Task: estimate the r²SCAN+rVV10 result for ordered TaSi$_{0.5}$Ge$_{0.5}$ in Immm (remark: doubtful: it includes the strain energy of another functional's geometry).
Answer: energy of formation -0.14 eV per atom

Task: estimate the AM05 result for NbZrCN in P4/mmm.
Answer: energy of formation -1.18 eV per atom

Task: estimate the GGA-PBE result for B$_2$NP in P3m1.
Answer: mean electron mass 0.42 electron masses

Task: estimate the DFT-LDA result for GeTiO$_4$ in P2$_1$.
Answer: mean distance to the nearest neighbour 1.763 Å, β of the conventional cell 90.38 ° and mean distance from the Ti site to its 4 nearest neighbours 1.796 Å

Task: estimate the rev-vdW-DF2 result for FeZnTe2 in P-4m2.
Answer: lattice constant a 4.041 Å, lattice constant c 6.090 Å, density 6.287 g/cm³, mean distance to the nearest neighbour 2.660 Å, shortest distance from Fe to its first shell of neighbours 2.660 Å and longest distance from Fe to its first shell of neighbours 2.857 Å

Q: What does GGA-PBEsol give for ordered AlAs$_{0.5}$Sb$_{0.5}$ in R3m?
A: The bulk modulus is 61 GPa.

Q: What does WC give for Na$_2$TaNbO$_6$ in R-3 (remark: doubtful)?
A: The hole mass (harmonic mean over directions) is 3.237 m_e.

Task: estimate the r²SCAN result for LaBiAl$_2$O$_6$ in P4/mmm.
Answer: mean electron mass 0.44 electron masses

Q: What does r²SCAN give for Co$_2$ZrSi$_2$ in I4/mmm (+3% biaxial strain in (001), no Poisson relaxation)?
A: The density of states at the Fermi level is 0.543 states/eV per atom.

Q: What does GGA-PBEsol give for HfCo$_6$Ge$_6$ in P6/mmm (ε_[11-20] = -2%, uniaxial)?
A: The mean transverse strain is 0.461 %.

Q: What does PBE+U give for Cs$_4$K$_2$Ni$_2$O$_5$ in C2/m?
A: The net moment is 0.00 μB per atom.

Q: What does rev-vdW-DF2 give for ordered Ge$_{1.5}$Si$_{1.5}$N$_4$ in Pm (ε_[001] = -0.5%, uniaxial)?
A: The hole mass (harmonic mean over directions) is 1.245 m_e.

Q: What does PBE+D3(BJ) give for CdZnSeTe in P3m1?
A: The mean electron mass is 0.08 electron masses.

Q: What does PET-OMAD-S (machine-learned potential) give for AgCuCl$_2$ in P3m1 (at p = 4 GPa)?
A: The volume is 19.3 Å³ per atom.

Task: estimate the GGA-PBEsol result for InGa$_2$AlO$_6$ in Cm (+1.5% (010) biaxial strain).
Answer: volume 11.3 Å³ per atom

Q: What does optB88-vdW give for Sr$_3$Fe$_2$O$_5$Br$_2$ in I4/mmm (remark: not the ground state)?
A: The net moment is 0.64 μB per atom.

Q: What does r²SCAN give for greenockite (cadmium sulphide)?
A: The lowest optical phonon at the zone centre (negative if imaginary) is 42.02 cm⁻¹.

Task: estimate the GGA-PBEsol result for pyrite-type PtP2 in Pa-3 (+3% biaxial strain in the (001) plane, other dimensions held) (remark: without LO-TO splitting).
Answer: top optical phonon 463 cm⁻¹

Task: estimate the GGA-PBEsol result for AlB2-type MgB2 in P6/mmm.
Answer: density of states within about 0.2 eV of the Fermi level 0.232 states/eV per atom, mean Fermi velocity 8.436 10⁵ m/s, shear modulus (Hill average) 129.2 GPa, Young's modulus (Hill average) 302.5 GPa, elastic constant C11 446.2 GPa and elastic constant C12 58.45 GPa
As measured, MgB2 (P6/mmm) has a shear modulus of 115.3 GPa (ceramic, resonant ultrasound spectroscopy) and a Young's modulus of 385 GPa (single crystal, 60 mN load, inclusion grains in sintered sample, nanoindentation).

Task: estimate the GGA-PBE result for NaCuO in F-43m.
Answer: energy of formation -0.42 eV per atom

Task: estimate the PET-OMat-S (machine-learned potential) result for HgZn4Te5 in I-4.
Answer: volume 30.9 Å³ per atom

Q: What does r²SCAN give for TlRbH$_2$ in P4/mmm (remark: without LO-TO splitting)?
A: The top optical phonon is 736 cm⁻¹.

Task: estimate the GGA-PBEsol result for a freestanding sheet of MoSeTe.
Answer: density of states within about 0.2 eV of the Fermi level 0.319 states/eV per atom

Q: What does GGA-PBE give for AuIn in P3m1 (-1% (0001) biaxial strain)?
A: The lattice constant a is 3.566 Å, the lattice constant c is 25.00 Å, the density is 11.28 g/cm³, the mean distance to the nearest neighbour is 2.887 Å, the shortest distance from Au to its first shell of neighbours is 2.801 Å and the longest distance from Au to its first shell of neighbours is 2.891 Å.

Task: estimate the PET-OMAD-S (machine-learned potential) result for In$_7$P$_5$As$_2$ in C2 (C2 ordering, 48% unlike pairs).
Answer: elastic Debye temperature 272.0 K

Task: estimate the DFT-LDA result for ordered Ga$_{0.625}$Al$_{0.375}$S in P3m1.
Answer: energy of formation -0.82 eV per atom

Q: What does HSE give for HfPtGe in F-43m (fixed TiPtGe cell)?
A: The computed smallest direct gap is 2.951 eV.

Q: What does HSE06@PBE give for Mg3ZnO4 in Pm-3m?
A: The computed band gap is 4.21 eV.

Task: estimate the DFT-LDA result for Li$_2$SrGeS$_4$ in I-42m (+1.6% (001) biaxial strain).
Answer: strain normal to the (001) plane -1.476 %

Task: estimate the PET-OMat-S (machine-learned potential) result for ordered HgS$_{0.875}$Se$_{0.125}$ in P3m1.
Answer: lowest optical phonon at the zone centre (negative if imaginary) 14.78 cm⁻¹

Task: estimate the GGA-PBEsol result for a freestanding sheet of PdNb$_2$S$_6$.
Answer: density of states within about 0.2 eV of the Fermi level 0.174 states/eV per atom

Task: estimate the r²SCAN+D3(BJ)-ATM result for Sr$_2$ZrTiO$_6$ in I4/m (ε_[001] = +1%, uniaxial).
Answer: mean electronic relative permittivity 4.848, long-wavelength refractive index (mean over directions) 2.202 and birefringence (extraordinary less ordinary index) 0.007